DFT results

[revPBE] In2 O1 in Pn-3m: volume per atom = 23.5 Å³ per atom
[PBE] SmCoGa in Pnma: cell parameter a = 8.170 Å, b lattice parameter = 4.119 Å, unit-cell parameter c = 7.626 Å; vs lab value: a = 6.868, b = 4.493, c = 7.253 Å (diffraction, on the paper's own axes)